Calculated properties

With DFT (PBEsol), we obtain for hydrophilite (calcium chloride) (remark: doubtful: the cell may not be fully relaxed) a lattice constant a of 6.278 Å, a lattice constant b of 6.395 Å and a density of 2.223 g/cm³. Experimentally, CaCl2 (Pnnm) has a = 6.24, c = 4.2 Å (on the paper's own axes) and a density of 2.15 g/cm³ (given as specific gravity). Calculations on ordered Si₃.₅Ge₀.₅C₃ in R3m, no. 160 (at 6 GPa) with rev-vdW-DF2 yield a lattice constant a of 3.037 Å, a lattice constant c of 60.20 Å, a density of 3.537 g/cm³, a mean distance to the nearest neighbour of 1.909 Å, a shortest distance from Ge to its first shell of neighbours of 2.469 Å and a longest distance from Ge to its first shell of neighbours of 2.469 Å. Calculations on Cu₄InGa₃O₈ in P3̄m1, no. 164 ((0001) biaxial strain, ε = -3%) with DFT (PBE) yield a lattice constant a of 3.010 Å, a lattice constant c of 23.60 Å, a density of 6.332 g/cm³, a mean distance to the nearest neighbour of 1.915 Å, a shortest distance from Cu to its first shell of neighbours of 1.866 Å and a longest distance from Cu to its first shell of neighbours of 1.874 Å. Calculations on a free-standing 2D crystal of GeSb₂Se₂Te₂ with rev-vdW-DF2 yield a lattice constant a of 4.117 Å, a mean distance to the nearest neighbour of 2.896 Å and a height between the outermost atoms of 10.80 Å. With rev-vdW-DF2, we obtain for WMo3Te8 in Imm2 (-1.2% biaxial strain in the (001) plane) a lattice constant a of 3.493 Å, a lattice constant b of 27.80 Å, a lattice constant c of 6.148 Å, a density of 8.304 g/cm³, a mean distance to the nearest neighbour of 2.725 Å and a shortest distance from W to its first shell of neighbours of 2.729 Å. Calculations on CdZnTe2 in P3m1 with DFT (PBE) yield a lattice constant a of 4.509 Å, a lattice constant c of 7.458 Å, a density of 5.475 g/cm³ and a mean distance to the nearest neighbour of 2.729 Å. With DFT (PBEsol), we obtain for Ti₂PbC MAX phase ((0001) biaxial strain, ε = -1.5%) a lattice constant a of 3.138 Å, a lattice constant c of 13.93 Å, a density of 8.803 g/cm³, a mean distance to the nearest neighbour of 2.337 Å, a shortest distance from Pb to its first shell of neighbours of 2.998 Å and a longest distance from Pb to its first shell of neighbours of 3.138 Å. Experiment gives unstrained Ti2PbC (MAX phase, P63/mmc) a = 3.2, c = 13.81 Å. Experiment gives unstrained Ti2PbC (P63/mmc) a density of 8.55 g/cm³ (theoretical density from lattice parameters). Calculations on monoclinic RhBi₂ with DFT (PBEsol) yield a lattice constant a of 6.910 Å, a lattice constant b of 6.819 Å, a lattice constant c of 6.965 Å, a density of 11.88 g/cm³, a mean distance to the nearest neighbour of 2.699 Å and a β of the conventional cell of 117.5 °. In the lab, it shows a = 6.924, b = 6.795, c = 6.959 Å (monoclinic alpha phase, single crystal, single-crystal X-ray diffraction, on the paper's own axes) and a density of 11.86 g/cm³ (α, pycnometric). Calculations on MgRuSn₄ in I4/mcm, no. 140 ((001) biaxial strain, ε = +1.2%) with DFT (PBE) yield a lattice constant a of 6.933 Å, a lattice constant c of 11.32 Å, a density of 7.329 g/cm³, a mean distance to the nearest neighbour of 2.876 Å, a shortest distance from Ru to its first shell of neighbours of 2.829 Å and a longest distance from Ru to its first shell of neighbours of 2.900 Å. When unstrained MgRuSn4 (I4/mcm) is measured, a = 6.747, c = 11.181 Å (diffraction). Calculations on PtPd₂NiGe₄ in Pm, no. 6 ((001) biaxial strain, ε = +0.5%) with DFT (PBE) yield a lattice constant a of 5.722 Å, a lattice constant b of 3.649 Å, a lattice constant c of 6.145 Å, a density of 9.801 g/cm³, a mean distance to the nearest neighbour of 2.471 Å and a shortest distance from Pd to its first shell of neighbours of 2.442 Å. With DFT (PBEsol), we obtain for WPN₃ in Amm2, no. 38 ((010) biaxial strain, ε = -1%) a lattice constant a of 2.728 Å, a lattice constant b of 5.384 Å, a lattice constant c of 8.965 Å, a density of 6.478 g/cm³, a mean distance to the nearest neighbour of 1.703 Å and a shortest distance from W to its first shell of neighbours of 1.998 Å. With rev-vdW-DF2, we obtain for Ge₄S₂SeTe in Pm, no. 6 (Pm ordering, 22% unlike pairs) a lattice constant a of 4.443 Å, a lattice constant b of 3.873 Å, a lattice constant c of 10.89 Å, a density of 4.972 g/cm³ and a mean distance to the nearest neighbour of 2.532 Å. Calculations on Pt₄PbBi₂Sb in Pmm2, no. 25 ((001) biaxial strain, ε = -1.5%) with DFT (PBE) yield a lattice constant a of 4.299 Å, a lattice constant b of 5.483 Å, a lattice constant c of 7.713 Å, a density of 13.95 g/cm³, a mean distance to the nearest neighbour of 2.790 Å and a shortest distance from Pb to its first shell of neighbours of 2.908 Å. Calculations on orthorhombic dicalcium germanide ((001) biaxial strain, ε = -1.5%) with r2SCAN meta-GGA yield a lattice constant a of 7.543 Å, a lattice constant b of 4.767 Å, a lattice constant c of 9.118 Å, a density of 3.095 g/cm³, a mean distance to the nearest neighbour of 3.032 Å and a shortest distance from Ge to its first shell of neighbours of 2.983 Å. Measurements on Ca2Ge (Pnma) find a = 7.734, b = 4.834, c = 9.069 Å (diffraction, on the paper's own axes). With r2SCAN meta-GGA, we obtain for K2AgTaS4 in Fddd a lattice constant a of 5.943 Å, a lattice constant b of 13.30 Å, a lattice constant c of 22.72 Å, a density of 3.664 g/cm³ and a mean distance to the nearest neighbour of 2.588 Å. When it is measured, a = 5.929, b = 13.197, c = 22.645 Å (diffraction, on the paper's own axes). With DFT (PBEsol), we obtain for a free-standing 2D crystal of NbMoS₄ (uniaxial ΔL/L_0 = +3% along the in-plane direction orthogonal to a shortest lattice vector) a lattice constant a of 3.211 Å, a lattice constant b of 5.777 Å, a mean distance to the nearest neighbour of 2.417 Å, a height between the outermost atoms of 3.091 Å, a shortest distance from Mo to its first shell of neighbours of 2.406 Å and a longest distance from Mo to its first shell of neighbours of 2.423 Å. Calculations on InGa2As2Sb in P3m1 (+2.4% uniaxial strain along [1-100]) with DFT (PBEsol) yield a lattice constant a of 4.269 Å, a lattice constant c of 10.36 Å, a density of 5.428 g/cm³, a mean distance to the nearest neighbour of 2.544 Å, a shortest distance from Ga to its first shell of neighbours of 2.467 Å and a longest distance from Ga to its first shell of neighbours of 2.645 Å. Calculations on Pt2PdNiGe4 in Pm with DFT (PBE) yield a lattice constant a of 5.688 Å, a lattice constant b of 3.661 Å, a lattice constant c of 6.157 Å, a density of 10.96 g/cm³, a mean distance to the nearest neighbour of 2.468 Å and a β of the conventional cell of 90.02 °. Calculations on Na₂Fe₂Ge₂O₇ in Ama2, no. 40 with PBE+U yield a lattice constant a of 14.21 Å, a lattice constant b of 9.852 Å and a lattice constant c of 5.323 Å. With DFT (PBEsol), we obtain for α-cristobalite germanium oxide ((110) biaxial strain, ε = -1.6%) a lattice constant a of 4.964 Å, a lattice constant c of 7.070 Å, a density of 3.990 g/cm³, a mean distance to the nearest neighbour of 1.753 Å, a shortest distance from O to its first shell of neighbours of 1.753 Å and a longest distance from O to its first shell of neighbours of 1.756 Å. In experiments on unstrained GeO2 (amorphous), the density is 3.655 g/cm³ (initial bulk density of shock-wave sample). In experiments on unstrained GeO2 (α-cristobalite type, P41212), a = 4.99, c = 7.06 Å. Calculations on SnSiTe in P4/nmm, no. 129 with r2SCAN+rVV10 yield a lattice constant a of 3.733 Å, a lattice constant c of 10.77 Å, a density of 6.072 g/cm³, a mean distance to the nearest neighbour of 2.891 Å, a shortest distance from Te to its first shell of neighbours of 3.016 Å and a longest distance from Te to its first shell of neighbours of 3.016 Å. With PBE+D3(BJ), we obtain for ordered TiS₁.₇₅Te₀.₂₅ in Pm, no. 6 a lattice constant a of 5.810 Å, a lattice constant b of 3.293 Å, a lattice constant c of 12.14 Å, a density of 3.884 g/cm³, a mean distance to the nearest neighbour of 2.424 Å and a β of the conventional cell of 90.36 °. Calculations on ordered Ge₀.₃₇₅Si₀.₆₂₅ in Amm2, no. 38 with DFT-LDA yield a lattice constant a of 3.880 Å, a lattice constant b of 7.753 Å, a lattice constant c of 10.95 Å, a density of 3.614 g/cm³, a mean distance to the nearest neighbour of 2.362 Å and a shortest distance from Si to its first shell of neighbours of 2.350 Å. Calculations on a sheet of Sn3S2Se4 with DFT (PBEsol) yield a lattice constant a of 3.748 Å, a lattice constant b of 19.45 Å, a mean distance to the nearest neighbour of 2.635 Å, a height between the outermost atoms of 3.237 Å, a shortest distance from Se to its first shell of neighbours of 2.684 Å and a longest distance from Se to its first shell of neighbours of 2.713 Å. Calculations on CsRbPb2I6 in P4/mmm with DFT (PBEsol) yield a lattice constant a of 6.257 Å, a lattice constant c of 12.51 Å, a density of 4.726 g/cm³ and a mean distance to the nearest neighbour of 3.384 Å. With r2SCAN meta-GGA, we obtain for HfSnSi₂O₈ in P3, no. 143 (at 4 GPa) a lattice constant a of 5.083 Å, a lattice constant c of 9.703 Å, a density of 3.682 g/cm³, a mean distance to the nearest neighbour of 1.731 Å and a mean distance from the Hf site to its 4 nearest neighbours of 1.920 Å. Calculations on Cs₂TaNbO₆ in Pmm2, no. 25 with r2SCAN meta-GGA yield a lattice constant a of 3.832 Å, a lattice constant b of 7.667 Å, a lattice constant c of 6.164 Å, a density of 5.829 g/cm³, a mean distance to the nearest neighbour of 2.114 Å and a shortest distance from Nb to its first shell of neighbours of 1.778 Å. Calculations on ordered Sc₀.₇₅Al₀.₂₅N in R3̄m, no. 166 with DFT (PBE) yield a lattice constant a of 3.128 Å, a lattice constant c of 30.49 Å, a density of 4.200 g/cm³, a mean distance to the nearest neighbour of 2.196 Å, a shortest distance from Al to its first shell of neighbours of 2.131 Å and a longest distance from Al to its first shell of neighbours of 2.131 Å. With r2SCAN meta-GGA, we obtain for ordered Sn₀.₂₅Si₀.₇₅O₂ in C2/m, no. 12 ((010) biaxial strain, ε = -2%) a lattice constant a of 8.388 Å, a lattice constant b of 5.735 Å, a lattice constant c of 4.260 Å, a density of 5.366 g/cm³, a mean distance to the nearest neighbour of 1.782 Å and a shortest distance from Sn to its first shell of neighbours of 1.996 Å. Calculations on Hf₂Si₂PI in P4mm, no. 99 (under uniaxial strain of +1% in the [001] direction) with DFT (PBEsol) yield a lattice constant a of 3.555 Å, a lattice constant c of 8.941 Å, a density of 8.391 g/cm³, a mean distance to the nearest neighbour of 2.658 Å, a shortest distance from P to its first shell of neighbours of 2.645 Å and a longest distance from P to its first shell of neighbours of 2.645 Å. With DFT (PBEsol), we obtain for hexagonal-diamond Ge in P63/mmc (+2.4% biaxial strain in the (0001) plane) a lattice constant a of 4.102 Å, a lattice constant c of 6.559 Å, a density of 5.046 g/cm³, a mean distance to the nearest neighbour of 2.483 Å, a shortest distance from Ge to its first shell of neighbours of 2.483 Å and a longest distance from Ge to its first shell of neighbours of 2.499 Å. Measurements on Ge (P63/mmc) find a = 3.986, c = 6.577 Å (nanostructure, synchrotron X-ray diffraction). Measurements on unstrained Ge (Fd-3m) find a density of 5.323 g/cm³ (at STP). With DFT (PBEsol), we obtain for HfTi3N2 in Amm2 a lattice constant a of 3.065 Å, a lattice constant b of 6.950 Å, a lattice constant c of 7.210 Å, a density of 7.570 g/cm³, a mean distance to the nearest neighbour of 2.089 Å and a shortest distance from N to its first shell of neighbours of 2.069 Å.